formula; space group; experimental value; theory; result
Pb2Cu3B4O11; P2/c; volume = 11.62 Å³/atom (153 K, diffraction); r²SCAN; mean atomic volume 11.8 Å³/atom
HgRuF5; No. 15; -; r2SCAN+rVV10; net spin moment 0.00 Bohr magnetons per atom
frolovite (calcium metaborate tetrahydrate); -; -; r2SCAN+rVV10; "C45 -3.5 GPa; C46 5.9 GPa; C56 -1.9 GPa"
NbMn3Ga2C2; P3m1; -; r²SCAN; "rigidity modulus 98.8 GPa; E-modulus 242 GPa; Poisson's ratio 0.23; ρ 7.10 g cm⁻³; bulk modulus (K) 147 GPa; universal elastic anisotropy index 0.05"
C14H14CdN2O5S2; C2/c; -; r2SCAN+rVV10; "average Bader charge of N -1.33 e; average Bader charge of H 0.17 e; average Bader charge of Cd 1.36 e; average Bader charge of C 0.35 e; average Bader charge of O -1.27 e; average Bader charge of S 0.18 e"
CsUSe2; No. 166; -; r2SCAN+rVV10; "imaginary dielectric function ε2 (interband only) at 0.5 eV 9.0; imaginary dielectric function ε2 (interband only) at 0.75 eV 5.6; imaginary dielectric function ε2 (interband only) at 1 eV 3.5; imaginary dielectric function ε2 (interband only) at 1.25 eV 2.0; imaginary dielectric function ε2 (interband only) at 1.5 eV 2.5; imaginary dielectric function ε2 (interband only) at 2 eV 0.90"
K3Sb2Cl9; P-3m1; -; r²SCAN; r2SCAN Eg w/o SOC 2.34 eV
YbUTe4; Imm2; -; r2SCAN+rVV10; "plasma frequency ωp 1.79 eV; Fermi-surface rms average of vF 1.76 ×10⁵ m/s; interconnect figure of merit ρλ 54.1 ×10⁻¹⁶ Ω m²; ħω_p,min 0.31 eV; maximum plasma energy ħω_p 3.04 eV; figure of merit ρλ along the optimal transport axis 22.9 ×10⁻¹⁶ Ω m²"